With DFT (PBEsol), we obtain for an As-for-O substitution (2-fold site) in magnesium metavanadate (space group #12) (1 in 36) (remark: doubtful: this method may have relaxed the cell to another structure than the given one) a substitution energy of 5.80 eV.
Calculations on Ga$_6$AlBP$_4$Sb$_4$ (space group #8) with DFT (r2SCAN) yield an energy of formation of -0.22 eV/atom.
With GAM, we obtain for a Mo-for-Mg substitution in antifluorite magnesium silicide (1 in 16) (remark: doubtful: the moment doesn't fit the electron count, so bands are partly filled on this k-mesh) a calculated gap between filled and empty levels of 0.000 eV.
With GW (G0W0@PBEsol), we obtain for the (1 0 0) surface of AlB$_2$PAs$_2$ (space group #44) (7.0 Å film) a calculated smallest direct gap of 1.480 eV.
Calculations on a Te-for-Ag substitution in silver dicyanamide (space group #62) (1 in 8) with DFT (PBEsol) yield a substitution energy of 0.98 eV.
With DFT (r2SCAN), we obtain for the (1 0 0) surface of InGaTe$_3$ (space group #5) (6.4 Å film) a surface energy of 0.23 J/m2.
Calculations on NbSnTe$_2$SSe (space group #6) with rev-vdW-DF2 yield a density of states within about 0.4 eV of the Fermi level of 0.360 states/eV per atom.
With HSEsol, we obtain for the (10$\bar{1}$1) surface of Mg$_2$PbF$_6$ (space group #162) (10.3 Å film) an electron affinity of 2.19 eV.
With DFT (PBEsol), we obtain for the (1 1 0) surface of Ta$_3$W$_4$Mo (space group #123) (4.5 Å film) a density of states within about 0.2 eV of the Fermi level of 1.405 states/eV per atom.
Calculations on the (1 0 0) surface of EuFeO$_3$ (space group #62) (8.0 Å film) with hybrid DFT (HSE06) (remark: not the ground state; doubtful: the run may have ended in a false, metastable or unconverged electronic or spin state) yield a calculated band gap of 0.00 eV. Experiment gives EuFeO3 (Pnma) a band gap of 2.39 eV (nanostructure, diffuse reflectance).
Calculations on Y$_2$Pd$_{12}$BiSb (space group #139) with rSCAN (remark: doubtful: it includes the strain energy of another functional's geometry) yield an energy of mixing from YPd6Sb and YPd6Bi in the P4/mmm structure of 0.045 meV/atom.
With DFT (PBEsol), we obtain for the (11$\bar{2}$0) surface of PdNi$_2$Si$_4$ (space group #166) (9.1 Å film) a work function of 4.75 eV.
With SCAN+rVV10, we obtain for the (100) surface of PdSeI2 (space group P-1) (12.3 Å film) (remark: doubtful: it includes the strain energy of another functional's geometry) a surface energy of 0.44 J/m2.
Calculations on a Pb-for-Al substitution in Ta$_3$Al$_2$C (space group #213) (1 in 8) with AM05 (remark: doubtful: it includes the strain energy of another functional's geometry) yield a substitution energy of 2.43 eV.
Calculations on a neutral Nb-on-Rh antisite in ScNbRuRh (space group F-43m) (32-atom cell) with DFT (r2SCAN) yield a density of states within about 0.4 eV of the Fermi level of 0.659 states/eV per atom.
Calculations on a neutral S-on-Se antisite in Na2Ga2O2SSe (space group Pm) (32-atom cell, from the pure elements) with hybrid DFT (HSE06) yield a defect formation energy of -0.29 eV.
Calculations on PtPd$_5$ (space group #12) with DFT (r2SCAN) yield a density of states within about 0.2 eV of the Fermi level of 2.014 states/eV per atom.
Calculations on a Se-for-Te substitution in Sc$_6$IrTe$_2$ (space group #157) (1 in 12) with vdW-DF3-opt2 (remark: doubtful: it includes the strain energy of another functional's geometry) yield a substitution energy of -0.46 eV.
With DFT (r2SCAN), we obtain for a neutral Te monovacancy (site 2 of 3) in Y$_6$GaTe$_5$ (space group #12) (36-atom cell) a density of states within about 0.4 eV of the Fermi level of 0.453 states/eV per atom.
With PET-MAD-S 1.6 (machine-learned potential), we obtain for Ba$_3$AgAu$_3$In$_2$ (space group #8) a shear modulus (Hill average) of 16.28 GPa, a Young's modulus (Hill average) of 43.26 GPa, a highest zone-centre vibration of the computed cell of 140.0 cm⁻¹, an energy of mixing from Ba3Au4In2 and Ba3Ag4In2 in the C2/m structure of -5.538 meV/atom, a Poisson's ratio (Hill average) of 0.328 and a longitudinal speed of sound in a polycrystal of 2.757 km/s.
Calculations on the (0 0 1) surface of Co$_3$PdNi (space group #63) (8.1 Å film) with EAM (force field) yield a surface energy of 1.71 J/m2.
Calculations on Zn substituting for Ga in Zr5Co2Ga (space group I4/mcm) (1 in 4) with PET-OMat-S (machine-learned potential) yield a substitution energy of 0.75 eV.
With DFT (PBEsol), we obtain for Cu4ZnAl3 (space group Pmma) a density of states within about 0.4 eV of the Fermi level of 0.212 states/eV per atom.
With TPSS, we obtain for YAgPb2S4 (space group P2/m) (remark: doubtful: it includes the strain energy of another functional's geometry) an energy of formation of -0.91 eV/atom.